When P4SeS5 (space group Cm) (at 2 GPa) is calculated with PET-MAD-S 1.6+D3(BJ) (machine-learned potential), the volume is 19.1 Å³ per atom.
We ran PBEsol+D3(BJ) on As3Sb (space group Pm) and found that its volume is 22.5 Å³ per atom.
We ran PBE on Mg$_6$Zn$_2$CN (space group #123) (+1.6% biaxial strain in the (100) plane) and found that its volume is 16.8 Å³ per atom.
We ran PBEsol on YSc$_2$InN$_4$ (space group #119) and found that its volume is 12.3 Å³ per atom.
When TaMnFe4 (space group P-6m2) is calculated with SevenNet-l3i5 (machine-learned potential), the volume is 12.4 Å³ per atom.
We ran PET-OMat-S (machine-learned potential) on CoRhAs (space group #189) and found that its volume is 14.0 Å³ per atom. Experimentally, CoRhAs (Pnma) has a volume of 12.99 Å³/atom (diffraction).
When Fe$_8$Zn$_5$B$_4$ (space group #65) is calculated with PBE, the volume is 10.4 Å³ per atom.
We ran PET-MAD-S 1.6 (machine-learned potential) on Si4Ge3C (space group P-43m) (+3% biaxial strain in the (001) plane) and found that its volume is 18.6 Å³ per atom.
We ran PBEsol on ThB$_6$ (space group #221) (+0.8% biaxial strain in the (001) plane) and found that its volume is 9.9 Å³ per atom. Experiment gives unstrained ThB6 (Pm-3m) a volume of 9.94 Å³/atom (diffraction).
When BC$_2$P (space group #17) (-3.6% uniaxial strain along [100]) is calculated with SevenNet-0 (machine-learned potential) (remark: doubtful: it relaxed to a cell whose proportions differ from the given one's by over 8%), the volume is 8.0 Å³ per atom.
We ran PBEsol on layered LiNiO2 (space group R-3m) and found that its volume is 8.2 Å³ per atom.
When Bi$_2$Te (space group #164) (+0.75% biaxial strain in the (0001) plane) is calculated with PBE, the volume is 35.7 Å³ per atom.
We ran PET-OMat-S (machine-learned potential) on YAl$_6$InN$_8$ (space group #12) (at 12 GPa) and found that its volume is 9.5 Å³ per atom.
We ran PET-OMat-S (machine-learned potential) on hexagonal CaLi$_2$ and found that its volume is 27.7 Å³ per atom. Measurements on it find a volume of 28.97 Å³/atom (diffraction).
When IrOS (space group #156) is calculated with vdW-DF, the volume is 15.7 Å³ per atom.
When CoNi$_2$Cu (space group #187) is calculated with PBE, the volume is 11.2 Å³ per atom.
When ReFeNi2 (space group Pmmm) is calculated with MACE-MPA-0 (machine-learned potential) (remark: not the ground state), the volume is 12.1 Å³ per atom.
We ran PBEsol on HfIn3N4 (space group Pm-3m) and found that its volume is 12.6 Å³ per atom.
We ran PET-MAD-S 1.6 (machine-learned potential) on VWC$_2$ (space group #25) and found that its volume is 9.9 Å³ per atom.
We ran PBE on In$_2$O (space group #224) and found that its volume is 22.6 Å³ per atom.
When WMoO$_6$ (space group #35) (started as Cmm2 (form 2)) is calculated with r2SCAN, the volume is 14.1 Å³ per atom.
When Zn4Hg2SeSTe4 (space group C2) is calculated with PBEsol, the volume is 27.5 Å³ per atom.
When EuAg$_5$ (space group #191) (+1% biaxial strain in the (0001) plane) is calculated with PET-OMat-S (machine-learned potential), the volume is 22.1 Å³ per atom. When unstrained EuAg5 (P6/mmm) is measured, the volume is 21.17 Å³/atom (diffraction).
When 8H-ZnS (space group #186) (-1.2% biaxial strain in the (0001) plane) is calculated with PBEsol, the volume is 18.9 Å³ per atom. Experimentally, unstrained ZnS (8-layer polytype, P63mc) has a volume of 19.71 Å³/atom (diffraction).